Simulation summary

compound	symmetry	case	observed	method	computed energy band gap [eV]
AlCa₂BaO₄F	I4/mcm, #140	-	-	PBEsol	4.8
Sr3Fe3Si2SbO14	P321	spins 120° order	-	HSE06	4.2
GaNi₂Co	P4/mmm, #123	-2% equibiaxial strain in (001)	-	TM	0.0
V2Ga	Cmcm	-	-	HSE06	0.0
InGaSTe	Ima2	at 6 GPa	-	PBEsol	0.0
C20H14N2S6	P21/c	at 3 GPa	-	DD-RSH-CAM	1.9
PdWV₆	Pmmm, #47	-	-	PBEsol	0.0
Sn₂Hg₃S₂Te₃	R3m, #160	-	-	HSE06	0.0
Zn3CdHgSeTe4	Pm	+3% uniaxial strain along [010], other dimensions held	-	r2SCAN	0.3
CuBaTeF	P4/nmm, #129	constrained to the BaCuSeF lattice	unstrained CuBaTeF (P4/nmm): band gap 2.3 eV (298 K, bulk sample)	PBE0	2.4
Ag₃K₂CsC₆	C2/m, #12	-	-	HSE12	3.9
CuSrSeF	P4/nmm, #129	-	CuSrSeF (P4/nmm): band gap 2.8 eV (film, UV-vis-NIR optical transmission)	GW (G₀W₀@HSE06)	2.6